GaVSn2 in R3m; LDA; electronic density of states near the Fermi level (within about 0.2 eV): 0.900 states/eV per atom; ⟨vF⟩: 3.571 10⁵ m/s
zircon-type LuPO4 in I41/amd; PBE (remark: doubtful: it includes the strain energy of another functional's geometry); heat of formation: -2.9 eV atom⁻¹; vs experiment: formation enthalpy -1956 kJ/mol (powder, 298.15 K, oxide-melt solution calorimetry)
AgAsS2 in R-3m; revPBE+D3; heat of formation: -0.2 eV atom⁻¹
tetragonal Cs2AgYF6 in P4/mmm, No. 123, P4/mmm order with 33% unlike pairs; GLLB-SC; theoretical Eg: 3.5 eV
monoclinic ordered Mg0.375Cd0.125Zn0.5O in Pm, No. 6, -1.2% biaxial strain in the (001) plane; SevenNet-0 (machine-learned potential); strain-induced change in total energy: 1.887 meV/atom; direction-averaged in-plane stress σip (positive for tension): -1.956 GPa
orthorhombic ordered Ba0.5Ca0.5HfO3 in Pmm2, No. 25; PBE (remark: doubtful); hole eff. mass (directional harmonic avg.): 1.278 m_0
cubic HLuO2 in Pa-3, No. 205, on the lattice of HInO2; PBEsol; mean nearest-neighbor separation: 1.454 Å; average Lu-site bond length (6 nearest neighbors): 2.197 Å
trigonal ordered ScIn0.5Ga0.5O3 in P-3m1, No. 164; PBEsol (remark: without LO-TO splitting); ω_max(Γ): 655 cm^-1
Na3CaBiSe4 in P-43m; SevenNet-l3i5 (machine-learned potential); mean atomic volume: 33 Å3/atom
SiGe in P3m1, +2% uniaxial strain along [0001], other dimensions held; PBE; strain-induced change in total energy: 4.169 meV/atom; uniaxial stress σ (positive in tension): 3.112 GPa
rhombohedral Hf2Zr2NbN5 in R-3m, No. 166; PET-OMat-S (machine-learned potential); minimum optical phonon frequency ω_min at the Γ point (imaginary modes negative): 80.02 cm^-1
orthorhombic ordered Ga0.5Al0.5As in Pmc21, No. 26; PBEsol (remark: doubtful); static relative permittivity: 13